{"formula": "Fe₃AlSi₅ (001)", "sg": "Cmm2", "case": "spin-paired calculation", "xc": "r2SCAN", "E_surf [J/m²]": 2.26}
{"formula": "Fe₃Pd", "sg": "P4/mmm", "xc": "r2SCAN", "mean atomic volume [Å³ per atom]": 12.8, "lab value": "Fe3Pd (Pm-3m): volume = 13.91 Å³/atom (diffraction)"}